First-principles data

Al₂NP (space group P3m1, trigonal), -2% biaxial strain in the (0001) plane by PET-OMat-S (machine-learned potential) → volume 14.8 Å³/atom
Ag₃As (space group Pmm2, orthorhombic), +2% biaxial strain in the (001) plane by r2SCAN → longest distance from As to its first shell of neighbours 3.048 Å, strain normal to the (001) plane -2.683 %
PtPdSi₂ (space group Pmc2₁, orthorhombic), -0.75% uniaxial strain along [010] by PBE → theoretical band gap 0.00 eV
Sr₂NbSnO₆ (space group Fm3̄m, cubic) by LDA → density of states within about 0.2 eV of the Fermi level 0.199 states/eV per atom
BaSrHf₂O₆ (space group I4̄2m, tetragonal) by PBEsol → energy of formation -3.47 eV/atom
Ga5AlN6 (space group R3), -1.6% biaxial strain in the (0001) plane by HSE06@PBE → theoretical band gap 3.66 eV
Ta₂Ru₃Co₃ (space group Pmmm, orthorhombic) by PET-OMat-S (machine-learned potential) → bulk modulus 241 GPa
CsCl-type LiAu by RPBE → density of states within about 0.2 eV of the Fermi level 0.231 states/eV per atom
TaV₂ Laves phase (space group Fd3̄m, cubic), +1% uniaxial strain along [001] by MACE-MPA-0 (machine-learned potential) → volume 15.2 Å³/atom; vs measured: unstrained TaV2 (Fd-3m): volume 15.29 Å³/atom (diffraction)
Co₃NiGe₂ (space group Pm, monoclinic) by MACE-MPA-0 (machine-learned potential) → bulk modulus 194 GPa
AgNiBiBr (space group R3m, rhombohedral), at 4.5 GPa by PBE → lattice constant a 3.590 Å, lattice constant c 23.44 Å, density 8.670 g/cm³, mean distance to the nearest neighbour 2.565 Å, mean distance from the Bi site to its 3 nearest neighbours 2.640 Å
Zr2VRu3Si3 (space group Amm2), +1.2% biaxial strain in the (001) plane by MACE-MPA-0 (machine-learned potential) → volume 15.5 Å³/atom
CrNiSe₂ (space group P3̄m1, trigonal), at 7.5 GPa by AM05 → density of states within about 0.2 eV of the Fermi level 0.612 states/eV per atom, mean Fermi velocity 3.301 10⁵ m/s, spin polarisation near the Fermi level 54.70 %, largest spin moment on one atom 2.474 μB
ordered W₀.₂₅Mo₀.₇₅O₃ (space group Pm, monoclinic) by rVV10 → theoretical band gap 1.44 eV
ferroselite (FeSe₂), -1% biaxial strain in the (010) plane by LDA+U → lowest optical phonon at the zone centre (negative if imaginary) 146.6 cm⁻¹
Ge₅C₃ (space group Pm, monoclinic), at 3 GPa by r2SCAN → theoretical band gap 0.00 eV